Simulation summary

rev-vdW-DF2 predicts that WTi3Te8 (space group Imm2) has an atomic volume of 26.7 A^3/atom.

r2SCAN gives Li6CuGa (space group P-6m2) (remark: doubtful) an atomic volume of 15.5 A^3/atom.

PET-OMat-S (machine-learned potential) gives EuGa2S2Se2 (space group Pm) (-1.5% (001) biaxial strain) an atomic volume of 24.9 A^3/atom.

LDA gives PbHgTe2 (space group P3m1) an atomic volume of 38.3 A^3/atom.

SevenNet-l3i5 (machine-learned potential) gives Pb2TiSnO6 (space group P4/mmm) an atomic volume of 13.3 A^3/atom.

rev-vdW-DF2 gives beta-SnSe an atomic volume of 26.8 A^3/atom. When SnSe (Fm-3m) is measured, the volume is 27.27 Å³/atom (diffraction).

LDA gives AgPd2Au (space group Cmmm) an atomic volume of 15.4 A^3/atom.

RPBE predicts that Ge4S2SeTe (space group Cm) (+1.5% strain applied along the [001] axis) (remark: doubtful: it relaxed to a cell whose proportions differ from the given one's by over 8%) has an atomic volume of 25.7 A^3/atom.

PBEsol gives VSe (space group Cmcm) an atomic volume of 16.8 A^3/atom. Experiment gives VSe (P63/mmc) a volume of 16.59 Å³/atom (diffraction).

PBE predicts that InGaTe2 (space group P4/mmm) has an atomic volume of 28.7 A^3/atom.

PET-MAD-S 1.6 (machine-learned potential) gives Ge2Au2Te5 (space group P-3m1) (29% unlike-species pairs, P-3m1 ordering) an atomic volume of 25.7 A^3/atom.

EAM (force field) gives WMo3 (space group P2/m) (-3% (001) biaxial strain) an atomic volume of 15.2 A^3/atom.

PBE+D3 predicts that Ga2AlAs2Sb (space group Cm) has an atomic volume of 25.4 A^3/atom.

PBE predicts that BeAu (space group Pm-3m) has an atomic volume of 13.0 A^3/atom. In the lab, BeAu (P213) shows a volume of 12.71 Å³/atom (diffraction).

r2SCAN gives As2O3 (space group P42/mcm) an atomic volume of 12.5 A^3/atom. Experimentally, As2O3 (P21/c) has a volume of 15.30 Å³/atom (diffraction).

PET-OMat-S (machine-learned potential) gives calcite-type VBO3 (space group R-3c) (+1.2% (0001) biaxial strain) an atomic volume of 9.5 A^3/atom. Experimentally, unstrained VBO3 (R-3c) has a volume of 8.64 Å³/atom (diffraction).

PET-OMAD-S+D3(BJ) (machine-learned potential) gives rock-salt MgSe (space group Fm-3m) an atomic volume of 19.4 A^3/atom.

MACE-MPA-0 (machine-learned potential) predicts that NiIn3 (space group P4/mmm) has an atomic volume of 21.5 A^3/atom.

PBEsol gives O2-LiCoO2 (space group P63mc) (-2.25% (0001) biaxial strain) an atomic volume of 7.7 A^3/atom. In the lab, unstrained LiCoO2 (R-3m) shows a volume of 8.04 Å³/atom (298 K, diffraction).

MACE-MPA-0 (machine-learned potential) gives GaAlO3 (space group Cm) an atomic volume of 10.3 A^3/atom.

MACE-MPA-0 (machine-learned potential) gives BiVO4 (space group P4/nbm) (-2% (001) biaxial strain) an atomic volume of 12.8 A^3/atom. As measured, unstrained BiVO4 (Pbcn) has a volume of 13.44 Å³/atom (diffraction).

PET-OMAD-S+D3(BJ) (machine-learned potential) gives TiWO5 (space group I4mm) an atomic volume of 17.2 A^3/atom.

PBEsol gives Ti4AlC2As (space group P-6m2) (+3% strain applied along the [1-100] axis) an atomic volume of 13.4 A^3/atom.

SevenNet-l3i5 (machine-learned potential) gives Ag3AsS3 (space group R3c) (+3% strain applied along the [0001] axis) (remark: doubtful: it relaxed to a cell whose proportions differ from the given one's by over 8%) an atomic volume of 23.4 A^3/atom. Experimentally, unstrained Ag3AsS3 (R3c) has a volume of 21.03 Å³/atom (300 K, diffraction).